DFT results

Cl<sub>7</sub>Pb<sub>2</sub>Tl (C2/m, monoclinic) by r2SCAN meta-GGA => clamped-ion permittivity ε<sub>∞</sub> computed with the r2SCAN functional 4.31
InLiO<sub>4</sub>Zn<sub>2</sub> (I-4, tetragonal) by r2SCAN+rVV10 => calculated band-gap energy 1.5 eV
Cu<sub>2</sub>S<sub>5</sub>Sc<sub>2</sub>Zn (R3m, rhombohedral) by r2SCAN meta-GGA => ρ 3.99 g/cc, signed distance to the hull of all other phases (positive above) 8 meV per atom, cohesive energy per atom 4.59 eV/atom
HfK<sub>2</sub>O<sub>3</sub> (Pnma, orthorhombic) by DD-RSH-CAM with spin-orbit coupling => calculated energy by which the lowest direct gap exceeds the band gap with the DD-RSH-CAM functional 0.00 eV
pseudowollastonite-type NO<sub>2</sub>SiY (C2/c, monoclinic) by r2SCAN meta-GGA => formation energy per atom -2.9 eV/atom
Ir<sub>2</sub>Sb<sub>2</sub>ThZr (I-42d, tetragonal) by r2SCAN+D4 => net spin moment 0.0 μ_B/atom
CeHfRe4 (P-3m1) by DFT (PBE) => ρ 16.16 g/cc, signed distance to the hull of all other phases (positive above) 10 meV per atom, cohesive energy per atom 7.24 eV/atom, DOS(E<sub>F</sub>) 1.01 per eV per atom
Σ5(310) Co GB with two segregated B atoms by DFT (PBE) => specific grain-boundary energy -0.800 J m-2, work of separation per unit area 4.69 J m-2, segregation energy of the least strongly bound solute atom -1.00 eV, GB expansion 0.632 Å
zinc-blende Ge<sub>0.5</sub>Si<sub>0.5</sub> (F-43m, cubic), (100)-oriented surface by r2SCAN+rVV10 (remark: may be polar) => specific surface energy 1.5 J m-2
Al<sub>4</sub>Cs<sub>6</sub>O<sub>9</sub> (R-3m, rhombohedral) by DFT (PBE) => calculated band-gap energy 2.8 eV
Cs2Pd3P2 (P-3m1) by r2SCAN+rVV10 => net spin moment 0.0 μ_B/atom
CsSrH3 (Pm-3m) by r2SCAN meta-GGA => mean atomic volume 23 Å3/atom
Hf<sub>2</sub>SbTh (Cmcm, orthorhombic) by r2SCAN meta-GGA => ρ 11.40 g/cc, cohesive energy per atom 5.87 eV/atom, DOS(E<sub>F</sub>) 0.715 per eV per atom
Cl|Si1Ge4Si1|H at +0.5% strain with 10.5×10¹² holes per cm² by VASP (PBE, rigid bands) => electric-field-induced change in E<sub>g</sub> -64 meV, V<sub>g</sub> -1.45 V, SiO₂-equivalent thickness of the total gate capacitance 1.73 nm
tetragonal Ag<sub>2</sub>HgI<sub>4</sub> by r2SCAN+rVV10 => mean atomic volume 36 Å3/atom; vs measured: volume 36.01 Å³/atom (diffraction)
Cl<sub>6</sub>HfNa<sub>2</sub> (C2/m, monoclinic) by r2SCAN+rVV10 => ρ 3.21 g/cc, signed distance to the hull of all other phases (positive above) 216 meV per atom, cohesive energy per atom 3.85 eV/atom
lithium-doped ZnSe with a dopant concentration of 10^18 cm⁻³, grown at 500 °C and anion share 1 by VASP (PBEsol with hybrid band edges) (remark: in holes, at the solubility limit) => log10 doping limit (cm⁻³) 14.47
B<sub>2</sub>Hf<sub>2</sub>In (P-6m2, hexagonal) by r2SCAN meta-GGA => net spin moment 0.0 μ_B/atom
CsCl-type LiPd (Pm-3m), (110) surface by r2SCAN meta-GGA => specific surface energy 1.1 J m-2
tetragonal MoSi<sub>2</sub>, (001)-oriented surface by DFT (PBE) => work function 4.5 eV; vs measured: MoSi2 (I4/mmm): work function 4.5 eV (approximate mid-value of reported values)
OsTa<sub>2</sub> (P4/nmm, tetragonal), (001)-oriented surface by r2SCAN meta-GGA => work function 4.1 eV
CuGaI<sub>4</sub> (I-4, tetragonal), (100)-oriented surface by HSE06, with the vacuum from r2SCAN+rVV10 => HSE06 ionisation potential (IP) 6.45 eV, E<sub>vac</sub> − E<sub>CBM</sub> (HSE06, most stable face) 3.72 eV
Ag<sub>3</sub>PS<sub>4</sub> (Pmn2<sub>1</sub>, orthorhombic) by r2SCAN meta-GGA => formation energy per atom -0.3 eV/atom
Ga<sub>2</sub>Ge<sub>5</sub>Rh<sub>3</sub> (Fmm2, orthorhombic) by r2SCAN meta-GGA => formation energy per atom -0.4 eV/atom
Au3Pd/Au(111) at +1.5% strain, 400 °C, 10000 Pa by VASP (RPBE) (remark: counted from water less hydrogen) => energy of O* 2.28 eV
matlockite-type CaClH, face: (0 0 1) by r2SCAN meta-GGA => weighted surface energy γ̄ (Wulff shape) 0.28 J m-2, surface area fraction of the dominant form on the equilibrium crystal shape 66 %, flatness of the equilibrium crystal shape 4.14, equilibrium crystal shape (ECS) elongation 1, nanoparticle formation energy (size 5 nm) -1.697 eV/atom, contribution of {001} to the surface area of the equilibrium crystal shape (ECS) 66 %
Lu<sub>3</sub>Pd<sub>8</sub>Zr<sub>4</sub> (I4mm, tetragonal) by r2SCAN meta-GGA => net spin moment 0.0 μ_B/atom
NdIr3B2 (P6/mmm), interstitial H by DFT (PBEsol) (remark: 4f moments left out) => E<sub>b</sub> of one added H atom -0.46 eV, relaxation volume Ω<sub>rel</sub> of an interstitial hydrogen atom 3.0 Å^3, net cell magnetic moment change ΔM for one added H atom 0.00 μ_B
SiO2: α-quartz with 2 F and 2 H added, and 1 O removed, in charge state +2, structure 11c515 by our DFT code (PBEsol) => E − E<sub>initial</sub> -1.23 eV
Si<sub>2</sub>V<sub>2</sub>YZr (P4mm, tetragonal) by r2SCAN meta-GGA (remark: the magnetic order is undecided) => maximum local magnetic moment 0.12 μ_B, μ<sub>0M</sub> 0.06 T, unsigned degree of spin polarisation at E<sub>F</sub> 42 %, energy advantage of parallel spin alignment over the best alternative arrangement 0.6 meV per magnetic atom
CsAlSiO4 (F-43m) by r2SCAN meta-GGA => calculated minimum direct band gap 5.48 eV
CuKLa<sub>2</sub>Te<sub>4</sub> (P2/m, monoclinic), element: Cu, temperature: 600, vacancies: 0 by PET-MAD corrected by r2SCAN, by classical dynamics (remark: an upper limit) => base-10 logarithm of the copper tracer diffusion coefficient (or its upper limit) in the pristine crystal at 600 K from molecular dynamics using a DFT-corrected interatomic potential -6.34 cm²/s, log₁₀ Cu-ion conductivity (or upper bound) of the defect-free crystal at 600 K from MD with a DFT-corrected potential -2.33 S/cm